DFT results

Crystal & Symmetry & Case & Method & Remark & Result & measured \\
\hline
CeNiC$_2$ & Amm2, no. 38 & - & OFR2 & - & elastic stiffness c33 256 GPa; elastic stiffness c44 116 GPa; elastic stiffness c66 64.4 GPa & - \\
Li2EuGeS4 & I-42m & - & r²SCAN+rVV10 & - & a-axis length 6.515 Å; c 7.613 Å & a = 6.545, c = 7.696 Å (tetragonal, 173 K) \\
L21 Co$_2$FeGa & - & - & revTPSS & - & magnetic moment 1.25 μB per atom & saturation moment per atom = 1.292 μB \\
rock-salt VN & Fm-3m, no. 225 & - & BEEF-vdW & in its own antiferromagnetic order & magnetic moment 0.00 μB per atom & - \\
wurtzite MgTe & - & geometry: r2SCAN-rVV10 & B3LYP & - & calculated E$_g$ 3.80 eV & band gap = 3.49 eV (β, wurtzite, direct) \\
hashemite (BaCrO$_4$) & - & - & vdW-DF2 & - & a-axis length 9.244 Å; lattice parameter b 5.740 Å; c 7.505 Å & a = 9.117, b = 5.526, c = 7.335 Å (powder X-ray diffraction at ambient conditions, on the paper's own axes) \\
In$_4$Se$_3$ & Pnnm, no. 58 & - & r2SCAN meta-GGA & - & calculated minimum direct energy gap 0.49 eV & band gap = 0.62 eV (optical measurement) \\
ilmenite-type CoTiO$_3$ & - & - & PBE0 & - & formation energy -2.56 eV per atom & formation enthalpy = -291.5 kcal/mol (298 K) \\